DFT results

[DFT (PBE)] Zn3WN4 (Pmn21): magnetization M = 0.00 μ_B/atom
[r2SCAN meta-GGA] LiGdCuI5 (Cc, no. 9) (remark: the magnetic order is undecided): magnetization M = 0.88 μ_B/atom
[r2SCAN+U] AgFe3O6 (R3, no. 146): ρ_calc = 5.77 g/cm³, ΔE vs. competing phases = 78 meV atom⁻¹
[HSEsol] Sb2Se2S (Pnma, no. 62): calculated minimum vertical gap between the valence and conduction bands = 1.66 eV, calculated energy gap including spin-orbit interaction = 1.46 eV, ρ_calc = 5.39 g/cm³, ΔE vs. competing phases = -3 meV atom⁻¹ [observed: Sb2Se2S (alloy, Pnma): band gap 1.25 eV (nanostructure, optical absorption)]
[DFT (PBE)] Cs3CoI5 (I4/mcm, no. 140): ρ_calc = 4.02 g/cm³, ΔE vs. competing phases = 5 meV atom⁻¹, cohesion energy = 2.62 eV/atom
[DFT (PBEsol)] LuRuCdH6 (R3m, no. 160): formation energy = -0.31 eV/atom
[r2SCAN meta-GGA] Ru2TaSb (I4/mmm, no. 139): magnetization M = 0.00 μ_B/atom
[r2SCAN+rVV10] Ta7Te24I10 (P-1, no. 2): calculated electronic band gap = 0.00 eV